Simulation summary

BaCaSn2O6 (P4/mmm), -0.8% biaxial strain in the (001) plane | DFT-LDA | strain normal to the (001) plane 0.450 %
MoIrSi (F-43m) | r2SCAN meta-GGA (remark: doubtful) | mean Fermi velocity 3.633 10⁵ m/s
rhodium aluminide (P3m1) | DFT (PBE) | bulk modulus 144 GPa
Sr3SiS (P3m1) | revPBE | energy of formation -0.87 eV per atom
tungsten triselenide (P4/mbm) | GFN1-xTB (tight binding) (remark: doubtful: it relaxed to a cell whose proportions differ from the given one's by over 8%) | volume 33.0 Å³ per atom
wurtzite copper(I) iodide, [0001] axis strained uniaxially by +2% | GFN1-xTB (tight binding) | volume 29.9 Å³ per atom [observed: unstrained CuI (P63mc): volume 28.51 Å³/atom (diffraction)]
Mn2PCl (P4mm) | TPSS (remark: doubtful: it includes the strain energy of another functional's geometry) | energy of formation -0.22 eV per atom
Hf3Nb2O10 (I4/mmm), under biaxial strain of +2.4% in the (001) plane, other dimensions fixed | r2SCAN meta-GGA (remark: doubtful: the average over energy may be far from the value at the Fermi level itself, and can even change the other way) | density of states within about 0.4 eV of the Fermi level 0.541 states/eV per atom
La2LuAlO6 (C2/m), [001] axis strained uniaxially by -0.8% | PBE+D3 | hole mass (harmonic mean over directions) 1.429 m_e | energy relative to the unstrained cell 0.659 meV/atom | uniaxial stress, positive in tension -2.050 GPa
FePt2Ni (P4/mmm) | MACE-MPA-0 (machine-learned potential) | volume 13.8 Å³ per atom
TiOsP (P-62m), -3% biaxial strain in the (10-10) plane, other dimensions held | DFT (PBEsol) (remark: doubtful: the average over energy may be far from the value at the Fermi level itself, and can even change the other way) | density of states within about 0.2 eV of the Fermi level 0.688 states/eV per atom
Mg2GeSiO6 (R3) | SevenNet-l3i5 (machine-learned potential) | elastic constant C44 84.45 GPa
Al3B5N8 (Cm), [100] axis strained uniaxially by +1% | r2SCAN meta-GGA | mean electron mass 0.40 electron masses
Y2HfTiO7 (Cm) | DFT (PBE) | hole mass (harmonic mean over directions) 1.591 m_e
Ba2FeTaO6 (Fm-3m) | TPSS | theoretical band gap 0.00 eV
Sr2SbH (P4/mmm), cell parameters taken from Sr2SbF | DFT (PBEsol) (remark: doubtful) | density of states within about 0.2 eV of the Fermi level 0.027 states/eV per atom